First-principles data

crystal	space group	system	theory	remark	result	expt.
CoNiGeSi	Pm, #6	-	LDA (VWN)	-	density of electronic states g(E) within roughly 0.2 eV on either side of the Fermi level 0.366 states/eV per atom	-
VPtS$_2$Se$_2$	P-3m1, #164	-	LDA	-	density of electronic states g(E) within roughly 0.2 eV on either side of the Fermi level 0.419 states/eV per atom; spin polarization ratio near the Fermi energy 11.05 %; maximum atom-resolved spin moment 0.797 Bohr magnetons	-
NaAg	Fd-3m, #227	-	PBEsol	-	density of electronic states g(E) within roughly 0.2 eV on either side of the Fermi level 0.302 states/eV per atom; average v$_F$ 8.992 10⁵ m/s	-
φ-AgIn$_2$	I4/mcm, #140	(001)-plane biaxial strain: +1.6%	LDA	doubtful: the k-mesh, or the interpolation on it, may be too coarse	density of electronic states g(E) within roughly 0.2 eV on either side of the Fermi level 0.394 states/eV per atom; energy difference ΔE with respect to the unstrained lattice 2.933 meV atom⁻¹; direction-averaged in-plane stress σ$_{ip}$ (positive for tension) 1.067 GPa	-
Pt$_3$TeSe$_5$	Cm, #8	+1.6% (010) biaxial strain, out-of-plane dimension fixed	optB88-vdW	-	density of electronic states g(E) within roughly 0.2 eV on either side of the Fermi level 0.263 states/eV per atom	-
RuRhCo$_2$	Cm, #8	-	TPSS	-	density of electronic states g(E) within roughly 0.2 eV on either side of the Fermi level 1.272 states/eV per atom; average v$_F$ 2.735 10⁵ m/s; spin polarization ratio near the Fermi energy -1.96 %; maximum atom-resolved spin moment 1.491 Bohr magnetons	-
GeZn$_2$PSb	P4mm, #99	-	PBEsol	-	density of electronic states g(E) within roughly 0.2 eV on either side of the Fermi level 0.333 states/eV per atom	-
ZrMoS$_5$	Pm, #6	P = 2 GPa	PBE	doubtful: the cell's symmetry or starting geometry may have kept it from a lower structure	density of electronic states g(E) within roughly 0.2 eV on either side of the Fermi level 0.380 states/eV per atom	-
HfReSi	P-62m, #189	-	PBEsol	-	density of electronic states g(E) within roughly 0.2 eV on either side of the Fermi level 0.261 states/eV per atom	-
NbTaSiGe	Pmm2, #25	P = 10 GPa	LAK	-	density of electronic states g(E) within roughly 0.2 eV on either side of the Fermi level 0.304 states/eV per atom	-
Hf4ZrN5	R-3m	-	LAK	-	density of electronic states g(E) within roughly 0.2 eV on either side of the Fermi level 0.292 states/eV per atom	-
Pt2Ni2GeSi3	Pm	+1.5% uniaxial strain along [100], other dimensions held	PBE	-	density of electronic states g(E) within roughly 0.2 eV on either side of the Fermi level 0.266 states/eV per atom; energy difference ΔE with respect to the unstrained lattice 2.425 meV atom⁻¹; axial stress under uniaxial loading (tensile positive) 3.758 GPa	-
VNbCN	P3m1	+1.5% biaxial strain in the (11-20) plane	PBE	-	density of electronic states g(E) within roughly 0.2 eV on either side of the Fermi level 0.528 states/eV per atom; average v$_F$ 3.369 10⁵ m/s; energy difference ΔE with respect to the unstrained lattice 8.389 meV atom⁻¹; direction-averaged in-plane stress σ$_{ip}$ (positive for tension) 8.987 GPa	-
SnGe3	R3m	-1.5% uniaxial strain along [11-20]	PBE+D3	-	density of electronic states g(E) within roughly 0.2 eV on either side of the Fermi level 0.058 states/eV per atom	-
tetragonal BaFe$_2$As$_2$	-	-1.6% [001] uniaxial strain	r²SCAN+SOC	-	density of electronic states g(E) within roughly 0.2 eV on either side of the Fermi level 0.557 states/eV per atom	-
fcc Cu	-	-	LDA	-	density of electronic states g(E) within roughly 0.2 eV on either side of the Fermi level 0.279 states/eV per atom; average v$_F$ 11.48 10⁵ m/s; Voigt–Reuss–Hill shear modulus 71.25 GPa; E$_{VRH}$ 191.2 GPa; c$_{11}$ 247.9 GPa; c$_{12}$ 177.8 GPa	shear modulus 48 GPa (bulk), Young's modulus 130 GPa (soft), C11 168.4 GPa (cubic, single crystal, 298 K), C12 121.4 GPa (single crystal, 300 K)
CaMnAsBi	I-4m2, #119	keeping the BaMnAsBi lattice	r2SCAN	doubtful	density of electronic states g(E) within roughly 0.2 eV on either side of the Fermi level 0.260 states/eV per atom	-
Zn3Sb2	Pn-3m	at 3 GPa	WC	doubtful	density of electronic states g(E) within roughly 0.2 eV on either side of the Fermi level 0.272 states/eV per atom	-
Co$_2$Ni	Cm, #8	+3% [001] uniaxial strain	vdW-DF-cx	-	density of electronic states g(E) within roughly 0.2 eV on either side of the Fermi level 0.987 states/eV per atom; spin polarization ratio near the Fermi energy -68.76 %; maximum atom-resolved spin moment 1.629 Bohr magnetons	-
Pt$_3$Fe$_5$	P4mm, #99	P = 12 GPa	LDA	-	density of electronic states g(E) within roughly 0.2 eV on either side of the Fermi level 1.204 states/eV per atom; spin polarization ratio near the Fermi energy -4.89 %; maximum atom-resolved spin moment 2.628 Bohr magnetons	-
TaS$_2$	Pnnm, #58	-	PBE	-	density of electronic states g(E) within roughly 0.2 eV on either side of the Fermi level 0.540 states/eV per atom	-
PdNiGe$_2$	P2$_1$/m, #11	-	r²SCAN+rVV10	-	density of electronic states g(E) within roughly 0.2 eV on either side of the Fermi level 0.329 states/eV per atom	-
TiPtTe$_4$	P2/m, #10	-	rev-vdW-DF2	-	density of electronic states g(E) within roughly 0.2 eV on either side of the Fermi level 0.616 states/eV per atom	-
α-TiO	C2/m	+2% biaxial strain in the (001) plane	PBE	-	density of electronic states g(E) within roughly 0.2 eV on either side of the Fermi level 0.339 states/eV per atom	-
LuYZrTa	Pmm2, #25	(001)-plane biaxial strain: -0.75%	PBEsol	-	density of electronic states g(E) within roughly 0.2 eV on either side of the Fermi level 1.001 states/eV per atom; average v$_F$ 2.537 10⁵ m/s; energy difference ΔE with respect to the unstrained lattice 1.568 meV atom⁻¹; direction-averaged in-plane stress σ$_{ip}$ (positive for tension) -1.153 GPa	-
MoAg	Cmmm, #65	(100)-plane biaxial strain: -0.8%	PBE	-	density of electronic states g(E) within roughly 0.2 eV on either side of the Fermi level 0.699 states/eV per atom; average v$_F$ 5.589 10⁵ m/s; energy difference ΔE with respect to the unstrained lattice 0.457 meV atom⁻¹; direction-averaged in-plane stress σ$_{ip}$ (positive for tension) -0.381 GPa	-
ZrMoN$_2$	P-3m1, #164	-	r2SCAN	-	density of electronic states g(E) within roughly 0.2 eV on either side of the Fermi level 0.304 states/eV per atom; average v$_F$ 3.635 10⁵ m/s	-
LaIrGe	I41md	-	PBEsol	-	density of electronic states g(E) within roughly 0.2 eV on either side of the Fermi level 0.493 states/eV per atom	-
Sc$_2$AlGaAs$_4$	P4/mmm, #123	-	PBEsol	-	density of electronic states g(E) within roughly 0.2 eV on either side of the Fermi level 0.346 states/eV per atom	-
In2Ga2SeTe3	Pmm2	-	PBEsol	-	density of electronic states g(E) within roughly 0.2 eV on either side of the Fermi level 0.403 states/eV per atom	-
CrReS$_6$	P4/m, #83	P = 20 GPa	r2SCAN	-	density of electronic states g(E) within roughly 0.2 eV on either side of the Fermi level 0.371 states/eV per atom	-
InScPI	P4mm, #99	-	SCAN	doubtful	density of electronic states g(E) within roughly 0.2 eV on either side of the Fermi level 0.065 states/eV per atom	-